Computed values

| formula | symmetry | case | experiment | theory | remark | result |
|---|---|---|---|---|---|---|
| ZrSeTe | P3m1 | - | - | LDA (VWN) | - | density of states N(E) averaged over approximately EF ± 0.2 eV 0.271 states/eV per atom; Fermi velocity averaged over the Fermi surface 4.249 10⁵ m/s |
| ZnGe2O5 | Cmcm | - | - | rigid-ion Morse (force field) | - | elastic Debye temperature θD 600.7 K |
| Cu2O | Pn-3m, no. 224 | point defect Zn_{Cu}, on 1 of 16 sublattice sites | - | RPBE | doubtful: it includes the strain energy of another functional's geometry | energy of substitution 0.05 eV |
| Lu4Pt2CoNiSb4 | R3m | - | - | MACE-MPA-0 (machine-learned potential) | - | formation energy from the elements -0.98 eV atom⁻¹ |
| CdHgSTe | P3m1 | - | - | DFT-PBEsol | - | computed band gap 0.00 eV |
| ScGaAl2O6 | R3, no. 146 | point defect Si_{Ga}, on 1 of 4 sublattice sites | - | DFT-PBE | doubtful: it includes the strain energy of another functional's geometry | energy of substitution 1.24 eV |
| CoPt | - | (001) film, film thickness ca. 9 Å, Miller–Bravais indices {10-10} in the hexagonal parent, Rh substitution at the outermost Pt positions | - | DFT-PBE | - | work function φ 4.88 eV |
| VGe2As | R3m | sheet, 3 layers | - | rev-vdW-DF2 | - | cleavage energy Ecl 0.70 J m-2 |
| SrTe | - | (110) film, about 9 Å thick | - | DFT (r2SCAN) | - | E_vac − E_VBM 4.37 eV |
| Ir4Cd (10-11) surface | R-3m, no. 166 | 9.5 Å thick layer | - | PET-OMAD-S (machine-learned potential) | - | γ_surf 2.28 J m-2 |
| Ag3Sn (1 0 0) surface | Pmmn, no. 59 | 9.5 Å thick layer | - | PET-OMat-S (machine-learned potential) | - | γ_surf 0.53 J m-2 |
| Ti2SiSn (1 0 0) surface | Pmn21, no. 31 | 7.6 Å thick layer | - | DFT-PBE | - | density of states N(E) averaged over approximately EF ± 0.2 eV 0.788 states/eV per atom |
| In2AlGaS6 | P1, no. 1 | - | - | DFT (r2SCAN) | doubtful | reciprocal of the direction-averaged inverse hole effective mass 1.025 m₀ |
| ferroelectric LiTaO3 | R3c | neutral Li vacancy, 40-atom cell | - | DFT-PBEsol | - | mean outward displacement of first-shell atoms from the defect site 0.106 Å; greatest distance moved by any host atom 0.135 Å |
| A15 Ti3Ir | Pm-3n | neutral Ti vacancy, 32-atom cell, Ti-rich | - | PET-MAD-S 1.6 (machine-learned potential) | - | E_form 2.43 eV |
| NbSe2 | - | sheet | - | DFT-PBEsol | - | density of states N(E) averaged over approximately EF ± 0.4 eV 0.537 states/eV per atom |
| L11 NiCu (11-20) surface | - | 7.4 Å thick layer | - | DFT-PBEsol | - | average nearest-neighbor distance ⟨dNN⟩ 2.396 Å; film thickness measured between the outermost atomic centers 6.140 Å; smallest interatomic separation 2.340 Å |
| C15 ZrMo2 | - | neutral point defect v_{Mo}, 24 atoms/cell | - | WC | - | density of states N(E) averaged over approximately EF ± 0.4 eV 0.883 states/eV per atom |
| tetragonal Cu2HgI4 | - | - | a = 6.07, c = 12.15 Å (powder), density 6.009 g/cm³ | DFT-PBE | - | cell length a 6.156 Å; c 12.91 Å; mass per unit volume 5.669 g/cm³; average nearest-neighbor distance ⟨dNN⟩ 2.672 Å; smallest interatomic separation 2.635 Å |
| MnP-type IrSi (1 0 0) surface | Pnma, no. 62 | 8.4 Å thick layer | IrSi (Pnma): work function 5.08 eV (photoemission in UHV) | DFT-PBE | - | work function φ 4.99 eV |
| Cd3ZnS2Se2 (0 1 0) surface | Cm, no. 8 | 6.2 Å thick layer | - | DFT (LDA) | doubtful: it includes the strain energy of another functional's geometry | γ_surf 0.54 J m-2 |
| hexagonal Pd2Si | - | - | a = 6.49, c = 3.45 Å (C22 type) | DFT-PBEsol | - | cell length a 6.467 Å; c 3.450 Å |
| WMoS4 | P-6m2, no. 187 | point defect Sb_{W}, on 1 of 4 sublattice sites | - | optB88-vdW | doubtful: it includes the strain energy of another functional's geometry | energy of substitution 5.45 eV |
| Cd4S2TeSe | I-42m, no. 121 | - | - | PBE+D3(BJ) | - | computed band gap 0.64 eV |
| HfSnO4 | Cmmm, no. 65 | point defect N_{O} (next to 1 Hf and 2 Sn), on 1 of 16 sublattice sites | - | DFT-PBEsol | - | energy of substitution 4.83 eV |
| In3Ga2P4As | Imm2, no. 44 | - | - | PET-OMAD-S+D3(BJ) (machine-learned potential) | - | G_Hill 32.75 GPa; polycrystalline Young's modulus (Hill) 85.28 GPa; ν_VRH 0.302; Vickers hardness (empirical model) 4.945 GPa; aggregate compressional wave velocity VP 4.846 km/s; isotropic aggregate VS 2.580 km/s |
| Mg5Au (10-10) surface | R32, no. 155 | 9.3 Å thick layer | - | DFT-PBE | - | work function φ 3.54 eV |
| TaNb2C3 (0 0 1) surface | I4/mmm, no. 139 | 13.4 Å thick layer | - | DFT-PBE | - | density of states N(E) averaged over approximately EF ± 0.2 eV 0.305 states/eV per atom |
| α-SnO | P4/nmm | sheet, 5 layers | SnO (P4/nmm): electron affinity 3.8 eV (printed film about 4 nm thick, UPS) | rev-vdW-DF2 | - | CBM depth below vacuum 4.01 eV |
| YNbPd (1 1 0) surface | I4mm, no. 107 | 6.8 Å thick layer | - | DFT-PBEsol | - | work function φ 3.36 eV |
| TiTaAl6 | P4/mmm, no. 123 | neutral point defect Al_{Ta}, 32-atom cell, μi = μi(pure element) | - | DFT-PBE | - | E_form 1.90 eV |
| ScGa2AlO6 | Cm, no. 8 | neutral point defect v_{O} (next to 1 Ga), 30-atom cell, μi = μi(pure element) | - | SevenNet-l3i5 (machine-learned potential) | - | E_form 4.78 eV |